compound & symmetry & system & method & remark & result & expt. \\
\hline
L12 Cu$_3$Au & - & (111) slab, film 4.4 angstroms in thickness & PBE & doubtful & density of states within about 0.2 eV of the Fermi level 0.330 states/eV per atom & - \\
rhenium monosilicide & P2$_1$3 & Cd atom occupying a Re lattice site, 1-in-16 replacement & PBEsol & - & substitution energy 2.45 eV & - \\
ZnGePAs & R3m & (11$\bar{2}$0) slab, film 8.0 angstroms in thickness & PBE & - & electron affinity 4.66 eV & - \\
L12 MnPt3 & Pm-3m & - & PW91 & - & density of states within about 0.2 eV of the Fermi level 0.764 states/eV per atom; mean Fermi velocity 4.322 10⁵ m/s; spin polarisation near the Fermi level 21.73 %; largest spin moment on one atom 3.744 μB & ordered moment 3.64 μB (Cu3Au type, for Mn, ordered state) \\
Zn$_2$MgSe$_3$ & P3m1 & neutral Mg self-interstitial, 24-atom supercell, referenced to the pure elements & r²SCAN & - & defect formation energy 1.87 eV & - \\
Al$_6$TaTi & Cmmm & neutral Ti vacancy, periodic cell with 32 atoms & r²SCAN & - & mean outward shift of the defect site's first shell of neighbours -0.002 Å; largest shift of a host atom 0.114 Å & - \\
Ni$_3$CoSi$_8$ & Cmmm & Ru atom occupying a Ni lattice site (site 1 of 2), 1-in-6 replacement & PBE & doubtful: it includes the strain energy of another functional's geometry & substitution energy 0.20 eV & - \\
silver copper sulfide & Cmcm & neutral Cu vacancy, 24-atom supercell, referenced to the pure elements & r²SCAN & - & defect formation energy 0.29 eV & - \\
CoNi3 & I4/mmm & (100) surface, 6.9 Å film & PBEsol & - & work function 4.95 eV & - \\
Ba2TiSnO6 & Pmm2 & N substituting for O (site 5 of 5), 1 in 24 & PBE & - & calculated widest gap near the Fermi level 0.806 eV; calculated gap between filled and empty levels 0.432 eV & - \\
ordered Hf$_{0.5}$Zr$_{0.5}$O$_2$ & I4$_1$/a & - & r²SCAN & - & highest zone-centre vibration of the computed cell 712.2 cm⁻¹; energy of mixing from ZrO2 and HfO2 in the P42/nmc structure 0.419 meV/atom & - \\
ordered GaTe$_{0.5}$Se$_{0.5}$ & Cm & two-dimensional crystal, 2-layer-thick film & HSE06@PBE & doubtful & ionization energy 5.62 eV & - \\
CdPdO$_3$ & Cc & (010) slab, film 21.3 angstroms in thickness & PBEsol & - & work function 6.22 eV & - \\
FeCo5 & P-6m2 & - & PBEsol & - & density of states within about 0.4 eV of the Fermi level 1.212 states/eV per atom; spin polarisation near the Fermi level -26.26 %; largest spin moment on one atom 2.139 μB & - \\
Al$_2$InBSb$_4$ & R3m & - & LDA & - & volume 26.9 Å³/atom & - \\
W$_4$Nb & I4/mmm & (110) slab, film 9.0 angstroms in thickness & r²SCAN & - & density of states within about 0.2 eV of the Fermi level 0.660 states/eV per atom & - \\
BN & P-6m2 & - & HSE06 & - & calculated band gap 5.70 eV & optical gap 6.04 eV (deep-UV cryogenic micro-photoluminescence of the exciton) \\
Al$_2$NiRu & P4/mmm & (110) slab, film 8.4 angstroms in thickness & PBEsol & - & density of states within about 0.2 eV of the Fermi level 0.549 states/eV per atom & - \\
FeMnSe$_2$ & P$\bar{3}$m1 & - & PBE & - & energy of formation -0.22 eV/atom & - \\
ordered Ga$_{0.8}$Al$_{0.2}$N & I$\bar{4}$ & - & PET-MAD-S 1.6 (machine-learned potential) & - & lowest optical phonon at the zone centre (negative if imaginary) 197.5 cm⁻¹ & - \\
ZB gallium arsenide & - & (110) slab, film 16.3 angstroms in thickness & HSE06@PBE & - & electron affinity 3.94 eV & electron affinity 4.07 eV (single crystal, (110) face, photoelectric threshold minus gap) \\
PdMn$_3$Te$_4$ & C2/m & Cd atom occupying a Mn lattice site (next to 2 Mn and 6 Te), 1-in-12 replacement & PBE & - & substitution energy 0.20 eV & - \\
WTa$_2$Si$_6$ & C222 & (001) slab, film 13.1 angstroms in thickness & PBEsol & - & work function 4.07 eV & - \\
NiCoSi$_4$ & P4/mmm & - & PBE & doubtful & density of states within about 0.4 eV of the Fermi level 0.226 states/eV per atom & - \\